Simulation summary

PtPdGeSi (Pmn2$_1$) / PET-MAD-S 1.6 (machine-learned potential) / modulus of rigidity (Hill average) 58.41 GPa / Young's modulus (Voigt–Reuss–Hill average) 154.6 GPa
PdAl2 (Fm-3m) / MS2 (remark: doubtful: it includes the strain energy of another functional's geometry) / E$_f$ -0.6 eV/atom
MgCdSe2 (I-42d) / PET-OMat-S (machine-learned potential) / E$_f$ -0.9 eV/atom
arsenic triselenide (P2$_1$/c) / PBE+D3(BJ) / volume per atom 24 Å³/atom [lab value: volume = 25.93 Å³/atom (diffraction)]